{"formula": "cubic tantalum carbide", "case": "+0.5% biaxial strain parallel to (001)", "xc": "revPBE", "mean density of states in a window of roughly ±0.2 eV centred on EF [states/eV per atom]": 0.315, "average electron speed at the Fermi level [10⁵ m/s]": 9.567, "energy relative to the unstrained structure [meV/atom]": 1.581, "average in-plane normal stress (+ tensile, − compressive) [GPa]": 4.074}
{"formula": "NbRu3Al2", "sg": "P-3m1", "xc": "GGA-PBEsol", "mean density of states in a window of roughly ±0.2 eV centred on EF [states/eV per atom]": 0.450, "GH [GPa]": 115.3, "modulus of elasticity (Hill average) [GPa]": 297.9, "elastic constant C11 [GPa]": 399.6, "elastic constant C12 [GPa]": 154.8, "elastic constant C13 [GPa]": 163.2}
{"formula": "CaF2-type platinum dialuminide", "case": "constrained to the PtGa2 lattice", "xc": "GGA-PBEsol", "mean density of states in a window of roughly ±0.2 eV centred on EF [states/eV per atom]": 0.394, "average electron speed at the Fermi level [10⁵ m/s]": 9.949, "Drude plasma energy ħω_p averaged over directions [eV]": 7.920, "direction-averaged ρλ [10⁻¹⁶ Ω m²]": 8.292}
{"formula": "rock-salt lanthanum arsenide", "xc": "GGA-PBE", "mean density of states in a window of roughly ±0.2 eV centred on EF [states/eV per atom]": 0.083}
{"formula": "hcp Zn", "sg": "P63/mmc", "xc": "r²SCAN", "mean density of states in a window of roughly ±0.2 eV centred on EF [states/eV per atom]": 0.178, "average electron speed at the Fermi level [10⁵ m/s]": 14.46, "Drude plasma energy ħω_p averaged over directions [eV]": 9.177, "bare in-plane plasma frequency ωp,ab [eV]": 8.067, "c-axis unscreened plasma energy [eV]": 11.07, "direction-averaged ρλ [10⁻¹⁶ Ω m²]": 9.610, "expt.": "plasma energy = 10.01 eV, plasma energy = 10 eV"}
{"formula": "ThCr2Si2-type LaCo2Si2", "sg": "I4/mmm", "xc": "GGA-PBEsol", "mean density of states in a window of roughly ±0.2 eV centred on EF [states/eV per atom]": 0.779, "GH [GPa]": 79.31, "modulus of elasticity (Hill average) [GPa]": 198.2, "elastic constant C11 [GPa]": 239.8, "elastic constant C12 [GPa]": 84.32, "elastic constant C13 [GPa]": 100.9}
{"formula": "rock-salt scandium nitride", "sg": "Fm-3m", "case": "uniaxial [001] strain of +2%", "xc": "GGA-PBEsol", "mean density of states in a window of roughly ±0.2 eV centred on EF [states/eV per atom]": 0.028, "energy relative to the unstrained structure [meV/atom]": 4.912, "uniaxial stress (+ tensile, − compressive) [GPa]": 6.807}
{"formula": "CuZn", "sg": "Fd-3m", "xc": "GGA-PBEsol", "mean density of states in a window of roughly ±0.2 eV centred on EF [states/eV per atom]": 0.247, "average electron speed at the Fermi level [10⁵ m/s]": 13.03, "elastic constant C11 [GPa]": 133.4, "elastic constant C12 [GPa]": 133.8, "elastic constant C44 [GPa]": 98.02}
{"formula": "rock-salt lanthanum antimonide", "sg": "Fm-3m", "xc": "GGA-PBE", "mean density of states in a window of roughly ±0.2 eV centred on EF [states/eV per atom]": 0.149}
{"formula": "B2 TiRu", "xc": "optB88-vdW", "mean density of states in a window of roughly ±0.2 eV centred on EF [states/eV per atom]": 0.282, "average electron speed at the Fermi level [10⁵ m/s]": 6.415}
{"formula": "L12 Sc3In", "xc": "r²SCAN", "mean density of states in a window of roughly ±0.2 eV centred on EF [states/eV per atom]": 1.784, "average electron speed at the Fermi level [10⁵ m/s]": 1.932, "Drude plasma energy ħω_p averaged over directions [eV]": 3.298, "direction-averaged ρλ [10⁻¹⁶ Ω m²]": 11.02}
{"formula": "TiAg3", "sg": "P4/mmm", "xc": "PBEsol+SOC", "mean density of states in a window of roughly ±0.2 eV centred on EF [states/eV per atom]": 0.831, "average electron speed at the Fermi level [10⁵ m/s]": 3.767}
{"formula": "TaMoCS", "sg": "P3m1", "xc": "GGA-PBEsol", "mean density of states in a window of roughly ±0.2 eV centred on EF [states/eV per atom]": 0.433, "average electron speed at the Fermi level [10⁵ m/s]": 5.204, "GH [GPa]": 169.9, "modulus of elasticity (Hill average) [GPa]": 417.9, "elastic constant C11 [GPa]": 430.5, "elastic constant C12 [GPa]": 151.4}
{"formula": "TaAl", "sg": "Pm-3m", "xc": "GGA-PBEsol", "mean density of states in a window of roughly ±0.2 eV centred on EF [states/eV per atom]": 0.913}
{"formula": "TaNbSi", "sg": "P3m1", "xc": "PW91", "mean density of states in a window of roughly ±0.2 eV centred on EF [states/eV per atom]": 0.491, "average electron speed at the Fermi level [10⁵ m/s]": 5.259, "Drude plasma energy ħω_p averaged over directions [eV]": 4.826, "bare in-plane plasma frequency ωp,ab [eV]": 5.113, "c-axis unscreened plasma energy [eV]": 4.195, "direction-averaged ρλ [10⁻¹⁶ Ω m²]": 13.04}
{"formula": "Au", "sg": "Fm-3m", "case": "+2% biaxial strain in the (001) plane, other dimensions held", "xc": "GGA-PBEsol", "mean density of states in a window of roughly ±0.2 eV centred on EF [states/eV per atom]": 0.292, "average electron speed at the Fermi level [10⁵ m/s]": 13.20, "Drude plasma energy ħω_p averaged over directions [eV]": 8.731, "bare in-plane plasma frequency ωp,ab [eV]": 8.733, "c-axis unscreened plasma energy [eV]": 8.727, "direction-averaged ρλ [10⁻¹⁶ Ω m²]": 8.602, "expt.": "unstrained Au (Fm-3m): plasma energy = 9 eV (approximate, Drude plasma energy), plasma energy = 9.1 eV (Drude plasma energy), plasma energy = 9.02 eV (Drude fit to measurements, epsilon infinity taken as 1)"}
{"formula": "Pt", "sg": "Fm-3m", "xc": "GGA-PBE", "mean density of states in a window of roughly ±0.2 eV centred on EF [states/eV per atom]": 1.893, "average electron speed at the Fermi level [10⁵ m/s]": 4.088, "GH [GPa]": 48.82, "modulus of elasticity (Hill average) [GPa]": 137.6, "elastic constant C11 [GPa]": 290.7, "elastic constant C12 [GPa]": 232.3, "expt.": "shear modulus = 64 GPa (approximate, depends on sample preparation), Young's modulus = 167 GPa (293 K), C11 = 346.7 GPa (single crystal, 300 K), C12 = 250.7 GPa (cubic, single crystal)"}
{"formula": "LiAlSi", "sg": "P4/nmm", "xc": "GGA-PBEsol", "mean density of states in a window of roughly ±0.2 eV centred on EF [states/eV per atom]": 0.173, "Drude plasma energy ħω_p averaged over directions [eV]": 2.321, "bare in-plane plasma frequency ωp,ab [eV]": 2.725, "direction-averaged ρλ [10⁻¹⁶ Ω m²]": 43.99, "resistivity–mean free path product in the basal plane [10⁻¹⁶ Ω m²]": 33.31, "c-axis resistivity scaling figure of merit (ρ0λ) [10⁻¹⁶ Ω m²]": 122.5}
{"formula": "RuO2", "sg": "P42/mnm", "case": "-1% uniaxial strain along [001]", "xc": "r²SCAN", "mean density of states in a window of roughly ±0.2 eV centred on EF [states/eV per atom]": 0.501, "Drude plasma energy ħω_p averaged over directions [eV]": 3.453, "bare in-plane plasma frequency ωp,ab [eV]": 3.491, "c-axis unscreened plasma energy [eV]": 3.376, "direction-averaged ρλ [10⁻¹⁶ Ω m²]": 13.41, "resistivity–mean free path product in the basal plane [10⁻¹⁶ Ω m²]": 13.24, "expt.": "RuO2 (P42/mnm): plasma energy = 3.16 eV (in the basal plane, for light polarised along a, at 10 K and at room temperature, from optical reflectivity, on a single crystal); unstrained RuO2 (P42/mnm): plasma energy = 5.22 eV (Drude term of Drude-Lorentz fit, bulk)"}
{"formula": "copper", "sg": "Fm-3m", "case": "under 3 GPa", "xc": "revPBE", "mean density of states in a window of roughly ±0.2 eV centred on EF [states/eV per atom]": 0.284, "average electron speed at the Fermi level [10⁵ m/s]": 11.38}
{"formula": "TaNb2CN2", "sg": "P-6m2", "xc": "LDA", "mean density of states in a window of roughly ±0.2 eV centred on EF [states/eV per atom]": 0.403}
{"formula": "B2 LiAg", "xc": "GGA-PBEsol", "mean density of states in a window of roughly ±0.2 eV centred on EF [states/eV per atom]": 0.292, "GH [GPa]": 14.83, "modulus of elasticity (Hill average) [GPa]": 40.50, "elastic constant C11 [GPa]": 54.42, "elastic constant C12 [GPa]": 47.98, "elastic constant C44 [GPa]": 35.47}
{"formula": "hexagonal close-packed sodium", "xc": "GGA-PBEsol", "mean density of states in a window of roughly ±0.2 eV centred on EF [states/eV per atom]": 0.465, "average electron speed at the Fermi level [10⁵ m/s]": 10.60, "Drude plasma energy ħω_p averaged over directions [eV]": 6.041, "bare in-plane plasma frequency ωp,ab [eV]": 6.042, "c-axis unscreened plasma energy [eV]": 6.037, "direction-averaged ρλ [10⁻¹⁶ Ω m²]": 13.90, "expt.": "Na (Im-3m): plasma energy = 5.91 eV (from optical plasma edge, core polarisation neglected), plasma energy = 5.7 eV (by fitting optical data), plasma energy = 5.7 eV (Drude fit to optical data)"}
{"formula": "alpha-nickel(II) sulfide", "xc": "GGA-PBEsol", "mean density of states in a window of roughly ±0.2 eV centred on EF [states/eV per atom]": 0.613, "GH [GPa]": 22.78, "modulus of elasticity (Hill average) [GPa]": 65.26, "elastic constant C11 [GPa]": 207.9, "elastic constant C12 [GPa]": 157.3, "elastic constant C13 [GPa]": 116.8}
{"formula": "hexagonal close-packed zirconium", "case": "under 4.5 GPa", "xc": "GGA-PBEsol", "mean density of states in a window of roughly ±0.2 eV centred on EF [states/eV per atom]": 1.011, "average electron speed at the Fermi level [10⁵ m/s]": 3.502, "GH [GPa]": 28.74, "modulus of elasticity (Hill average) [GPa]": 79.46, "elastic constant C11 [GPa]": 152.4, "elastic constant C12 [GPa]": 86.10, "expt.": "Zr (P63/mmc) at ambient pressure: Young's modulus = 92 GPa (polycrystal, 298 K, iodide crystal-bar Zr, static); Zr (hcp, P63/mmc) at ambient pressure: C11 = 143.4 GPa (single crystal, 298 K), C12 = 73.04 GPa (single crystal, 298 K); Zr (hexagonal, P63/mmc) at ambient pressure: shear modulus = 33 GPa"}
{"formula": "CoCuIn2", "sg": "Fm-3m", "xc": "GGA-PBE", "mean density of states in a window of roughly ±0.2 eV centred on EF [states/eV per atom]": 0.586, "average electron speed at the Fermi level [10⁵ m/s]": 5.483}
{"formula": "L12 ScPt3", "sg": "Pm-3m", "xc": "GGA-PBEsol", "mean density of states in a window of roughly ±0.2 eV centred on EF [states/eV per atom]": 0.661, "average electron speed at the Fermi level [10⁵ m/s]": 3.979, "GH [GPa]": 109.0, "modulus of elasticity (Hill average) [GPa]": 282.2, "elastic constant C11 [GPa]": 335.1, "elastic constant C12 [GPa]": 175.8}
{"formula": "AlB2-type vanadium diboride", "xc": "r²SCAN", "mean density of states in a window of roughly ±0.2 eV centred on EF [states/eV per atom]": 0.380, "average electron speed at the Fermi level [10⁵ m/s]": 5.106, "Drude plasma energy ħω_p averaged over directions [eV]": 6.118, "bare in-plane plasma frequency ωp,ab [eV]": 5.779, "c-axis unscreened plasma energy [eV]": 6.746, "direction-averaged ρλ [10⁻¹⁶ Ω m²]": 7.309}
{"formula": "AgZnN", "sg": "F-43m", "xc": "r²SCAN", "mean density of states in a window of roughly ±0.2 eV centred on EF [states/eV per atom]": 0.161, "average electron speed at the Fermi level [10⁵ m/s]": 2.584}
{"formula": "TaHfWC3", "sg": "I4mm", "xc": "r²SCAN", "mean density of states in a window of roughly ±0.2 eV centred on EF [states/eV per atom]": 0.314}
{"formula": "rock-salt SiC", "sg": "Fm-3m", "xc": "PBE+D3", "mean density of states in a window of roughly ±0.2 eV centred on EF [states/eV per atom]": 0.144}
{"formula": "SbIn", "sg": "Pm-3m", "case": "constrained to the RhIn lattice", "xc": "GGA-PBE", "mean density of states in a window of roughly ±0.2 eV centred on EF [states/eV per atom]": 0.402, "average electron speed at the Fermi level [10⁵ m/s]": 16.25, "Drude plasma energy ħω_p averaged over directions [eV]": 14.21, "direction-averaged ρλ [10⁻¹⁶ Ω m²]": 4.447}